crystal & symmetry & case & theory & remark & result & experiment \\
\hline
Cd$_2$CaSb$_2$ & #194 & - & r2SCAN+rVV10 & - & V/N 29 A^3/atom & Cd2CaSb2 (P-3m1): volume 28.44 Å³/atom (diffraction) \\
AgCu$_5$BaP$_2$ & #123 & - & r2SCAN+rVV10, from the optical spectrum & - & ω$_p$,intra 4.37 eV & - \\
InBi$_2$PSe$_3$ & #156 & - & rev-vdW-DF2 & - & formation energy -0.3 eV per atom & - \\
CaGeN2 & I-42d & - & HSE & - & net spin moment 0.0 μB/atom & - \\
In$_2$Zr & #65 & - & r²SCAN & - & formation energy -0.4 eV per atom & In2Zr (I41/amd): formation enthalpy -114.6 kJ/mol (298 K, drop solution calorimetry in liquid aluminium) \\
LiKO & #129 & - & r2SCAN+U & - & quadrupole coupling constant C$_Q$ of ⁷Li 0.888 MHz & - \\
B2 RuSi & - & - & isotropic Eliashberg theory in PBEsol & - & T$_c$ (isotropic Migdal–Eliashberg) 0.0 K & - \\
Pd$_2$BaGe$_2$ & #139 & - & r2SCAN, from the optical spectrum & - & ω$_p$,intra 4.90 eV & - \\
HfCuNaSe$_3$ & #63 & - & HSE & - & computed E$_g$^dir 1.11 eV; computed band gap including spin-orbit coupling 1.01 eV & HfCuNaSe3 (P21/m): band gap 1.3 eV (powder, diffuse reflectance) \\
Ti$_2$CoCsO$_6$ & #162 & - & r2SCAN+rVV10 & - & formation energy -2.7 eV per atom & - \\
Sr2OsH6 & Fm-3m & - & HSE & - & computed band gap 3.7 eV & - \\
LiNbIrIn & F-43m & - & r²SCAN & without LO-TO splitting & highest optical phonon frequency at Γ 399 cm^-1 & - \\
SrLaFe2N3 & C2 & - & r2SCANh & - & energy gap at the r²SCANh level 1.80 eV; r²SCANh direct–fundamental gap difference 0.08 eV & - \\
LuRb$_3$Ge$_3$O$_9$ & #33 & - & r²SCAN & - & formation energy -2.2 eV per atom & - \\
PdCa$_2$ & #62 & - & r2SCAN, from the optical spectrum & - & ω$_p$,intra 3.09 eV & - \\
AgPdMg & #194 & - & r²SCAN & - & V/N 16 A^3/atom & - \\
NbAu$_3$Te$_4$ & #215 & temperature: 300, carriers: electrons, doping: 19 & r2SCAN's bands with HSE06's correction to the gap (with spin-orbit coupling) & - & computed band gap including spin-orbit coupling 1.54 eV & - \\
IrOsLi$_5$Si$_3$ & #160 & - & r²SCAN & - & net spin moment 0.0 μB/atom & - \\
RuRe$_3$ & #44 & - & r²SCAN & - & formation energy -0.1 eV per atom & - \\
6H hexagonal perovskite Ta$_2$SrBa$_3$O$_9$ & - & gap: G0W0, wavelength: 233, thickness: 500 & r2SCAN+rVV10 with independent particles and G0W0's gap, at long wavelengths & - & zero-frequency IPA refractive index n(0) 1.89; zero-frequency birefringence at the independent-particle level 0.059 & - \\
AlIBr2 & Cm & temperature: 300, carriers: holes, doping: 19 & r2SCAN's bands with HSE06's correction to the gap (with spin-orbit coupling) & - & computed band gap including spin-orbit coupling 3.36 eV & - \\
NbNBr$_2$ & #100 & - & r2SCAN+rVV10 & - & formation energy -0.7 eV per atom & - \\
Au$_3$Rb$_4$Br & #229 & - & r2SCAN+rVV10 & - & computed band gap 1.5 eV & - \\
Cu$_2$LuSrSb$_2$ & #164 & - & r²SCAN & - & V/N 23 A^3/atom & - \\